Pt<sub>4</sub>TeS<sub>3</sub> [I-42m] was studied in PBEsol, where its Hill shear modulus equals 25.09 GPa, its aggregate Young's modulus Y (VRH) equals 70.66 GPa, its largest normal-mode wavenumber at the simulation cell's Brillouin-zone center equals 415.3 cm⁻¹ and its ν<sub>H</sub> equals 0.408.
α-cristobalite silicon(IV) oxide [P4<sub>1</sub>2<sub>1</sub>2] (at 3 GPa) was studied in PBEsol (remark: without LO-TO splitting), where its highest optical phonon frequency at Γ equals 1145 cm⁻¹. In experiments on SiO2 (P41212) at ambient pressure, the highest zone-centre phonon is 1196 cm⁻¹ (powder, infrared spectroscopy).